Nb7P4 (C2/m): calculated and measured properties

Volume. Experiment gives 15.65 Å³/atom (diffraction). Calculations give 15.78 Å³/atom with r²SCAN.